Ruddlesden-Popper Sr₂TiO₄ [I4/mmm, No. 139], under +4.5% shear between [100] and [001] | r2SCAN | static dielectric constant: 59 [measured: unstrained Sr2TiO4 (I4/mmm): static permittivity = 42 (polycrystal, microwave dielectric measurement)]